In experiments on unstrained WN (P-6m2), the volume is 10.23 Å³/atom (diffraction). Calculations on delta-WN ((0001) in-plane biaxial strain of -1.5%) with PET-OMAD-S (machine-learned potential) yield a volume of 10 Å3/atom.

With PBEsol, we obtain for MgCd₂HgS₄ (space group P1) (P1-ordered, unlike-pair fraction 67%) a calculated band-gap energy of 1.1 eV.

With GW (G0W0 from LDA), we obtain for LiH (space group Fm3̄m) (-0.8% uniaxial deformation along [111]) a calculated band-gap energy of 4.6 eV.

Calculations on cubic PbTiO₃ (space group Pm3̄m) (under 7.5 GPa pressure) with HSE06 yield a calculated band-gap energy of 2.6 eV.

With RPBE, we obtain for Pb2FeTaO6 (space group P4/mmm) a volume of 13 Å3/atom.

With PBEsol, we obtain for Cu₆AlGe (space group Pmm2) ((100) in-plane biaxial strain of -2%) a longest Cu bond length in the first coordination shell of 2.590 Å and a strain perpendicular to the (100) plane of 1.494 %.

Calculations on GeSiO₄ (space group I4₁md) with PBEsol yield an electron band mass of 0.31 m₀.

With MACE-MPA-0 (machine-learned potential), we obtain for Sr₂TiNbO₆ (space group P4/mmm) an elastic stiffness coefficient c44 of 76.75 GPa, a ν (Hill average) of 0.275, a polycrystalline longitudinal elastic wave velocity vl of 7.379 km s⁻¹, a S-wave velocity of the polycrystalline material of 4.113 km s⁻¹ and an elastic-constant Debye temperature TD of 580.3 K.

Calculations on MgAg₂ (space group Immm) (-2.25% uniaxial deformation along [001]) with LDA yield a lattice parameter along the a axis of 3.019 Å, a unit cell dimension b of 3.849 Å, a c-axis length of 8.518 Å, a volumetric mass density of 8.054 g/cc, a mean distance to the closest neighbouring atom of 2.828 Å and a minimum first-shell distance around Mg of 2.828 Å.

Calculations on W₃MoS₈ (space group Pmm2) ((010) in-plane biaxial strain of -3.6%) with PBE+D3(BJ) yield a lattice parameter along the a axis of 3.038 Å, a unit cell dimension b of 12.26 Å, a c-axis length of 5.263 Å, a volumetric mass density of 7.655 g/cc, a mean distance to the closest neighbouring atom of 2.384 Å and a minimum first-shell distance around Mo of 2.380 Å.

Calculations on VMoO5 (space group P4/n) (+3.6% shear strain between [001] and [110]) with r2SCAN yield a magnetization M of 0.1 Bohr magnetons per atom.

With MACE-MPA-0+D3(BJ) (machine-learned potential), we obtain for AgInSTe (space group P1) (P1-ordered, unlike-pair fraction 58%) a bulk modulus B0 of 44 GPa.

Calculations on Ta₃WVC₅ (space group Imm2) ((001) in-plane biaxial strain of +2%) with PBEsol yield an average DOS within approximately ±0.2 eV of the Fermi level of 0.470 states/eV per atom, a total energy per atom referenced to zero strain of 16.98 meV/atom and a half-trace of the in-plane stress tensor (compression negative) of 12.57 GPa.

Calculations on BaTe₃ (space group P4̄2₁m) with PET-OMat-S (machine-learned potential) (remark: without LO-TO splitting) yield a highest optical phonon frequency at Γ of 138 cm⁻¹.

With PBEsol, we obtain for Mn₂GaB (space group Pmn2₁) an average DOS within approximately ±0.2 eV of the Fermi level of 0.582 states/eV per atom, a degree of spin polarisation around EF of 11.11 % and a maximum spin magnetic moment on a single atom of 2.197 μ_B.

With MACE-MPA-0 (machine-learned potential), we obtain for ZrMoN₂ (space group P4/mmm) a volume of 11 Å3/atom.

Calculations on InGaS₂ (space group P6̄m2) with PBE+D3(BJ) yield a lowest q = 0 optical phonon frequency ν_opt (minus sign if imaginary) of 13.24 cm⁻¹.

As measured, Ag (Fm-3m) has a Debye temperature of 215 K (fcc). Calculations on fcc Ag with PBEsol yield an elastic-constant Debye temperature TD of 237.5 K.

Calculations on Se5O (space group C2) with PBE+D3(BJ) yield a formation energy from the elements of 0.0 eV atom⁻¹.

With PBE, we obtain for ZrSi3N4 (space group R-3m) an average DOS within approximately ±0.2 eV of the Fermi level of 0.203 states/eV per atom.

Calculations on SnPBr (space group P3m1) (under 2 GPa pressure) with r²SCAN+rVV10 yield a volume of 25 Å3/atom.

Experimentally, TaP (I41md) has a band gap of 0 eV (metallic, no gap). With HSE03, we obtain for TaP (space group I41md) a calculated band-gap energy of 0.0 eV.

With PBE, we obtain for MnRuPt₃Ni₃ (space group P4mm) ((001) in-plane biaxial strain of +3%) a lattice parameter along the a axis of 3.951 Å, a c-axis length of 7.069 Å, a volumetric mass density of 13.80 g/cc, a mean distance to the closest neighbouring atom of 2.585 Å, a minimum first-shell distance around Ru of 2.584 Å and a longest Ru bond length in the first coordination shell of 2.812 Å.

Calculations on Ru5Pt (space group P-6m2) (-0.75% biaxial strain in the (0001) plane) with PET-OMAD-S (machine-learned potential) yield a volume of 13 Å3/atom.

With PBEsol, we obtain for ZrTiNb₄N₆ (space group C2) ((001) in-plane biaxial strain of -0.8%) a volume of 10 Å3/atom.

Calculations on SrCa₂F₆ (space group I4/mmm) with PBEsol yield a calculated band-gap energy of 7.0 eV.

With PBE, we obtain for Pb₂NCl (space group R3̄m) (under 2 GPa pressure) a volume of 22 Å3/atom.

Calculations on Zn₅Se₃Te₂ (space group Imm2) (+2% uniaxial deformation along [001]) with r2SCAN yield a longest Zn bond length in the first coordination shell of 2.642 Å and a mean transverse normal strain of -0.689 %.

In the lab, BaMnO3 (R-3m) shows a = 5.663, c = 20.955 Å (diffraction). In the lab, BaMnO3 (β, hexagonal, P63/mmc) shows a density of 6.07 g/cm³ (pycnometry). With PBEsol, we obtain for 9R-BaMnO₃ (remark: not the ground state) a volumetric mass density of 6.299 g/cc, a mean distance to the closest neighbouring atom of 2.080 Å, a lattice parameter along the a axis of 5.619 Å, a c-axis length of 20.85 Å and a closest interatomic contact involving manganese of 1.891 Å.

Calculations on GeSi₂ (space group P3̄m1) ((0001) in-plane biaxial strain of +3.6%) with GW (G0W0 from PBE) yield a calculated minimum direct band gap of 0.867 eV.

With PBE+D3(BJ), we obtain for LiCaHGeO₄ (space group P2₁) (remark: doubtful: it includes the strain energy of another functional's geometry) a formation energy from the elements of -2.1 eV atom⁻¹.

Experiment gives HgSe (F-43m) an electron mass of 0.03 m_e (density-of-states). Calculations on HgSe (space group P3₂21) with PW91 yield an electron band mass of 0.68 m₀.